Calculated properties

formula, symmetry, case, method, remark, result, observed
TaZnGaAl, I4̄m2, -, MACE-MPA-0 (machine-learned potential), -, formation energy -0.16 eV atom⁻¹, -
W₂SeS₂Te, Cm, -, r2SCAN+rVV10, -, mean atomic volume 20.7 Å3/atom, -
BaCa3Se4, P4/mmm, -, DFT (r2SCAN), -, ε_s 14.7, -
LiYS₂, I4₁/amd, "+1.6% biaxial strain in the (001) plane, other dimensions held", DFT-PBEsol, -, calculated E_g^dir 1.834 eV, -
MgCd₃S₄, Pmm2, -, DFT-PBEsol, -, mean atomic volume 24.1 Å3/atom, -
BaTaNO₂, P4mm, -, DFT (LDA), -, mean atomic volume 13.5 Å3/atom, -
HfTa2C3, P-3m1, -, hybrid DFT (HSE06), -, mean atomic volume 13.5 Å3/atom, -
AgIn₄AlSe₈, P4̄2m, -, optB88-vdW, without LO-TO splitting, highest Γ-point phonon frequency 343 cm^-1, -
YTiCu, P4/nmm, on the lattice of YScCu, rMS-RPBEl, -, mean density of states in a window of roughly ±0.2 eV centred on E_F 0.835 states/eV per atom; spin polarization around the Fermi energy 25.59 %; maximum spin magnetic moment on a single atom 0.343 μB, -
ZnV2O6, Amm2, +1% biaxial strain in the (001) plane, DFT (r2SCAN), -, ε_s 14.5, "unstrained ZnV2O6 (C2/m): static permittivity = 14.6 (polycrystal, microwave dielectric measurement)"
BaAl₂SiSe₆, P1, -, DFT (r2SCAN), -, ε_s 12.7, -
BaSr₂CaTe₄, P2/m, +1% biaxial strain in the (100) plane, DFT (r2SCAN), -, strain energy 1.366 meV per atom; half-trace of the in-plane stress tensor (compression negative) 0.569 GPa, -
HfPt₃S₈, P3̄m1, -1.5% biaxial strain in the (0001) plane, MACE-MPA-0+D3(BJ) (machine-learned potential), without LO-TO splitting, highest Γ-point phonon frequency 341 cm^-1, -
HfNb₂N, P4/nmm, -, DFT (r2SCAN), -, formation energy -0.90 eV atom⁻¹, -
PtNi2, Cmcm, -, DFT (r2SCAN), -, unit-cell parameter a 3.612 angstrom; unit cell dimension b 11.03 angstrom; lattice parameter c 3.704 angstrom; theoretical density 14.07 g/cm³; mean distance to the closest neighbouring atom 2.535 angstrom, -
Ge₃Si, Pmma, -, SevenNet-l3i5 (machine-learned potential), -, lowest zone-center optical phonon frequency (negative if imaginary) 65.57 cm^-1, -
In₂S, P3̄m1, -, DFT-PBEsol, -, formation energy -0.30 eV atom⁻¹, -
BiCuSeO, P4/nmm, +0.75% biaxial strain in the (001) plane, DFT-PBEsol, without LO-TO splitting, highest Γ-point phonon frequency 407 cm^-1, -
Na₂TlInBr₄, P2/m, -, N12-SX, -, calculated E_g^dir 3.535 eV, -
NiPt, P4/mmm, on the lattice of RuPt, hybrid DFT (HSE06), without LO-TO splitting, highest Γ-point phonon frequency 189 cm^-1, -
Sr2Sc2Si2PN5, P1, -, DFT (r2SCAN), -, lowest zone-center optical phonon frequency (negative if imaginary) 90.24 cm^-1; direction-averaged optical dielectric constant 6.119; static refractive index n(0) averaged over directions 2.474, -
Fe2Al3Ga, C2, -, hybrid DFT (HSE06), -, calculated E_g^dir 1.124 eV, -
InAlP₂, P4̄m2, -3% biaxial strain in the (100) plane, DFT (r2SCAN), doubtful, direction-averaged optical dielectric constant 8.296; static refractive index n(0) averaged over directions 2.880, "InAlP2 (alloy, F-43m): refractive index = 2.9251 (film, at 1735.21 nm, spectroscopic ellipsometry at 1.735 µm)"
Ta₂Si₃C₅, P3m1, -, MS-B86bl, -, mean atomic volume 12.0 Å3/atom, -
Ca₄As₂HI, R3̄m, -, MS-B86bl, -, formation energy -1.11 eV atom⁻¹, -
SrWO₄, Cmc2₁, -, PBE0, -, calculated E_g^dir 4.512 eV, -
LiSb₃O₄Cl₂, Amm2, -, hybrid DFT (HSE06), -, calculated energy band gap 2.94 eV, -
K₂ThCl₄IBr, Cm, -, DFT-PBEsol, doubtful, effective mass of electrons 6.59 m₀, -
ZrSnO₄, Pc, -, DFT-PBEsol, without LO-TO splitting, highest Γ-point phonon frequency 738 cm^-1, -
TiZn₂Sb, I4̄m2, -, DFT-PBEsol, -, mean atomic volume 16.6 Å3/atom, -
BaAu₂HfSe₃S, P1, -, MACE-MPA-0 (machine-learned potential), doubtful: it relaxed to a cell whose proportions differ from the given one's by over 8%, formation energy -1.03 eV atom⁻¹, -
1T-PtS2, P-3m1, at 1.5 GPa, SCAN+rVV10, -, mean atomic volume 17.8 Å3/atom, PtS2 (P-3m1) at ambient pressure: volume = 18.26 Å³/atom (diffraction)